Computed values

Compound, Space group, Theory, Volume [Å³ per atom], experiment
rock-salt lanthanum monoantimonide, -, revPBE, 35.8, volume = 34.35 Å³/atom (diffraction)
tetragonal thallium gallium ditelluride, I4/mcm, PBE+D3, 30.0, volume = 30.48 Å³/atom (diffraction)
Pt5Se4, P21/c, r2SCAN-L, 19.3, volume = 18.35 Å³/atom (diffraction)
CsGeB3O7, Pna21, AM05, 14.3, "volume = 13.69 Å³/atom (293 K, diffraction)"
delafossite AgInO2, R-3m, revPBE+D3, 14.9, volume = 14.63 Å³/atom (diffraction)
layered perovskite Sr2RuO4, I4/mmm, optB86b-vdW, 13.6, "volume = 13.55 Å³/atom (100 K, diffraction)"
tetragonal Au2Ho, I4/mmm, vdW-DF3-opt2, 20.3, volume = 20.15 Å³/atom (diffraction)
AlB2-type zirconium boride, -, vdW-DF2, 10.7, volume = 10.18 Å³/atom (diffraction)
hexagonal Pb3Sc5, P6_3/mcm, r2SCANh, 24.1, volume = 23.90 Å³/atom (diffraction)
trigonal trimagnesium diantimonide, P-3m1, r2SCAN+D3, 25.6, volume = 26.18 Å³/atom (diffraction)
cubic GdPt2, Fd-3m, r2SCAN0, 18.6, volume = 18.54 Å³/atom (diffraction)
trigonal caesium antimony chloride, P321, r2SCANh, 33.8, volume = 33.68 Å³/atom (diffraction)
spinel cadmium dichromium tetraoxide, -, HSE, 11.3, volume = 11.34 Å³/atom (diffraction)
cubic AlNbNi2, Fm-3m, MS2, 13.1, -
NaCl-type potassium bromide, -, optB86b-vdW, 35.3, volume = 35.94 Å³/atom (diffraction)
D8m pentamolybdenum trisilicide, -, OFR2, 14.1, volume = 14.17 Å³/atom (diffraction)
Ni2ZrSn, Fm-3m, LAK, 16.1, volume = 15.45 Å³/atom (diffraction)
orthorhombic nickel(II) niobate, Pbcn, B3LYP, 11.5, volume = 11.16 Å³/atom (diffraction)
MnAl2O4 spinel, Fd-3m, r2SCAN0, 9.7, -
tetragonal EuIr2Si2, I4/mmm, LDA, 16.3, volume = 16.78 Å³/atom (diffraction)
AuBe5-type Ni5Zr, F-43m, vdW-DF2, 13.5, -
SmBiW2O9, Pnma, B3LYP, 14.7, "volume = 14.09 Å³/atom (293 K, diffraction)"
rhombohedral In2S5Zn2, R3m, GGA-PBE, 22.9, volume = 22.00 Å³/atom (diffraction)
cubic BAs, F-43m, r2SCAN0, 13.5, volume = 13.63 Å³/atom (diffraction)
trigonal AgSe2Tl, P-31m, revPBE, 30.7, volume = 28.01 Å³/atom (diffraction)
demicheleite-(Cl) (BiSCl), Pnma, HSE06+D3, 24.5, volume = 25.79 Å³/atom (diffraction)
CeRu4Sb12, Im-3, r²SCAN, 23.9, -
rhombohedral As2LiSn2, R-3m, SCAN, 23.6, -
Sc2Al, P63/mmc, PBE0, 21.2, -
MnP-type palladium monogermanide, -, r2SCAN+rVV10, 15.9, volume = 15.75 Å³/atom (diffraction)
orthorhombic iridium monosilicide, -, revPBE, 14.5, volume = 13.99 Å³/atom (diffraction)
calcite-type vanadium(III) borate, -, r2SCAN0, 8.8, volume = 8.64 Å³/atom (diffraction)